Compound  Space group  System  Functional  Remark  Bulk resistivity at room temperature [μΩ-cm]  observed
Li1 Pd1  P-6m2, No. 187  -  DFT (r2SCAN)  doubtful  3  -
Ca1 Pt5  P6/mmm, No. 191  -  DFT (PBEsol)  -  18  -
CsCl-type ScRu  -  -  DFT (r2SCAN)  -  7  -
Sr1 Zn5  P6/mmm, No. 191  -  DFT (PBEsol)  -  14  -
C1 N2 Nb1 W2  P3m1, No. 156  -  DFT (PBEsol)  -  25  -
B2 RuGa  -  (110) biaxial strain, ε = +2%  DFT (r2SCAN)  -  14  -
rock-salt hafnium monocarbide  -  -  DFT (PBEsol)  -  13  resistivity 37 μΩ cm (cubic (A1))
B11 ZrAg  -  +3.6% uniaxial deformation along [110]  DFT (PBEsol)  -  17  -
NiAs-type SnCu  -  (0001) biaxial strain, ε = +1.2%  DFT (PBEsol)  -  6  -
N3 Nb2 V1  P-6m2, No. 187  -  DFT (PBEsol)  doubtful  32  -
Al2 Nb1 Ru3  P4/mmm, No. 123  -  DFT (PBEsol)  -  10  -
NbZr2CN2  P3m1  -  DFT (PBEsol)  -  25  -
Be (beryllium)  P6_3/mmc, No. 194  -  DFT (PBEsol)  doubtful  3  resistivity 4 μΩ cm (α hcp, 293 K)
Mo1 N4 Nb3  P-6m2, No. 187  -  DFT (PBEsol)  -  35  -
AlB2-type titanium diboride  P6/mmm, No. 191  at a pressure of 3 GPa  DFT (PBEsol)  -  6  TiB2 (P6/mmm) at ambient pressure: resistivity 9 μΩ cm (298 K)
ZrAl3 (zirconium trialuminide)  Pm-3m, No. 221  in the unit cell of ZrIr3  DFT (PBEsol)  -  6  unstrained ZrAl3 (I4/mmm): resistivity 17 μΩ cm (293 K)
rutile iridium dioxide  -  +2.4% (001) biaxial strain, out-of-plane dimension fixed  DFT (PBEsol)  -  10  unstrained IrO2 (rutile, P42/mnm): resistivity 49 μΩ cm (300 K)
Ca1 Ga1 N1  P4/nmm, No. 129  -  DFT (PBEsol)  -  13  -
rock-salt ZrB  Fm-3m  -  DFT (PBEsol)  -  10  resistivity 30 μΩ cm (fcc)
B2 ruthenium aluminide  -  shear strain of +3% between the [110] and [001] directions  DFT (PBEsol)  -  7  unstrained RuAl (Pm-3m): resistivity 14.3 μΩ cm (polycrystal, 300 K, van der Pauw)
ω-titanium  -  (0001) biaxial strain, ε = -1%  DFT (PBEsol)  -  44  unstrained Ti (P63/mmc): resistivity 39 μΩ cm (polycrystal, 273 K, handbook value)
K (potassium metal)  Fm-3m, No. 225  -  DFT (PBEsol)  -  5  K (Im-3m): resistivity 6.8 μΩ cm (293 K)
Ag  Fm-3m  -  DFT (PBEsol)  -  2  resistivity 1.6 μΩ cm (300 K)
Nb2C (niobium subcarbide)  P-3m1, No. 164  at a pressure of 3 GPa  DFT (PBEsol)  doubtful  34  Nb2C (hcp, P63/mmc) at ambient pressure: resistivity 65 μΩ cm (298 K)
fluorite-type cobalt disilicide  Fm-3m, No. 225  -3% uniaxial deformation along [001]  DFT (PBEsol)  -  9  unstrained CoSi2 (Fm-3m): resistivity 15 μΩ cm (single crystal, 298 K, high residual resistivity from defects)
ZrN (zirconium mononitride)  Fm-3m, No. 225  in the unit cell of ZrC  DFT (PBEsol)  -  16  unstrained ZrN (fcc, Fm-3m): resistivity 21 μΩ cm
Ti2CGe MAX phase  P63/mmc  +3% biaxial strain in the (0001) plane  DFT (PBEsol)  -  19  unstrained Ti2CGe (211 MAX phase, P63/mmc): resistivity 30 μΩ cm (300 K)
AlB2-type MgB2  P6/mmm  -  DFT (r2SCAN)  -  7  resistivity 9.6 μΩ cm (polycrystal, 300 K)
C2 Hf1 Mo1 V1  R3m, No. 160  in the unit cell of TiVMoC2  DFT (PBEsol)  -  18  -
CsCl-type ruthenium monosilicide  Pm-3m, No. 221  -  DFT (r2SCAN)  -  5  -
Ag1 Ge1 Li1  P6_3/mmc, No. 194  -  DFT (PBEsol)  -  21  -
hcp yttrium  P6_3/mmc, No. 194  -  DFT (PBEsol)  -  50  resistivity 55.6 μΩ cm (hcp, 298 K)